Calculated properties

formula	symmetry	case	experimental value	method	result
orthorhombic N2WZr	Pmma	-	-	r2SCAN	density 11.32 g/cc; average nearest-neighbor distance 2.220 angstrom; a 5.865 angstrom; b 2.968 angstrom; c 5.110 angstrom; average of the 6 shortest interatomic distances from the Zr site 2.292 angstrom
trigonal AgBiFN	P3m1	-	-	rev-vdW-DF2	density 7.772 g/cc; average nearest-neighbor distance 2.242 angstrom; a 3.465 angstrom; c 7.189 angstrom; mean radius of the first coordination shell around the silver site 2.127 angstrom
orthorhombic NbW3	Cmmm	-	-	PBEsol	density 16.68 g/cc; average nearest-neighbor distance 2.724 angstrom; a 3.170 angstrom; b 4.492 angstrom; c 9.008 angstrom; average of the 8 shortest interatomic distances from the Nb site 2.771 angstrom
trigonal BaGaGeH	P3m1	-	a = 4.334, c = 5.189 Å (diffraction)	PBE	density 5.312 g/cc; a 4.383 angstrom; c 5.275 angstrom; average of the 3 shortest interatomic distances from the Ba site 2.595 angstrom
orthorhombic AlGaIn2P4	Pmm2	-	-	PBE	density 3.980 g/cc; average nearest-neighbor distance 2.444 angstrom; a 4.044 angstrom; b 8.088 angstrom; c 5.744 angstrom; average of the 4 shortest interatomic distances from the P site 2.482 angstrom
trigonal PbSSeZn	P3m1	-	-	PBEsol	density 5.795 g/cc; average nearest-neighbor distance 2.485 angstrom; a 4.026 angstrom; c 7.829 angstrom; average of the 4 shortest interatomic distances from the Zn site 2.426 angstrom
orthorhombic O7Sc3Ta	Cmmm	-	-	PBE	density 5.354 g/cc; average nearest-neighbor distance 2.036 angstrom; a 7.008 angstrom; b 10.12 angstrom; c 3.742 angstrom; mean radius of the first coordination shell around the scandium site 2.263 angstrom
TaNbC2	Cm	-	-	PBE	density 10.99 g/cc; average nearest-neighbor distance 2.225 angstrom; a 13.82 angstrom; b 3.168 angstrom; c 6.337 angstrom; β (conventional cell) 103.3 °
hexagonal Fe6Si6Ti	P6/mmm	-	-	PBE	density 5.802 g/cc; average nearest-neighbor distance 2.410 angstrom; a 4.859 angstrom; c 7.717 angstrom; average of the 20 shortest interatomic distances from the Ti site 2.964 angstrom
SrCaBr4	P4/nmm	-	-	r²SCAN+D3(BJ)	density 3.706 g/cc; average nearest-neighbor distance 2.904 angstrom; a 5.612 angstrom; c 12.73 angstrom; average of the 5 shortest interatomic distances from the Ca site 2.806 angstrom
wurtzite SZn	P6_3mc	hexagonal wurtzite as starting point	density 4.09 g/cm³ (wurtzite 2H, X-ray density), a = 3.81, c = 6.26 Å (wurtzite)	PBEsol	density 4.203 g/cc; average nearest-neighbor distance 2.320 angstrom; a 3.783 angstrom; c 6.211 angstrom; shortest Zn nearest-neighbor distance 2.320 angstrom
tetragonal BaO2RuS	P4/mmm	-	-	PBE	density 6.112 g/cc; average nearest-neighbor distance 2.313 angstrom; a 4.168 angstrom; c 4.730 angstrom; average of the 4 shortest interatomic distances from the Ba site 2.947 angstrom
monoclinic GeNi4Si3	Pm	-	-	PBEsol	density 6.697 g/cc; average nearest-neighbor distance 2.278 angstrom; a 5.190 angstrom; b 3.337 angstrom; c 5.606 angstrom; β (conventional cell) 90.08 °
Li2SnO3	C2/c	-	Li2SnO3 (β, C2/c): density 4.98 g/cm³ (single crystal, X-ray density, X-ray diffraction)	PBE	density 4.936 g/cc; average nearest-neighbor distance 2.080 angstrom; a 5.443 angstrom; b 8.997 angstrom; c 5.387 angstrom; β (conventional cell) 112.9 °
LiMg6CrO8	P4/mmm	-	-	PBE	density 3.665 g/cc; average nearest-neighbor distance 2.047 angstrom; a 4.193 angstrom; c 8.574 angstrom; average of the 6 shortest interatomic distances from the Cr site 2.054 angstrom
orthorhombic As3CHf3Zr	Amm2	-	-	PBE	density 9.818 g/cc; average nearest-neighbor distance 2.489 angstrom; a 3.631 angstrom; b 7.585 angstrom; c 10.61 angstrom; average of the 6 shortest interatomic distances from the As site 2.731 angstrom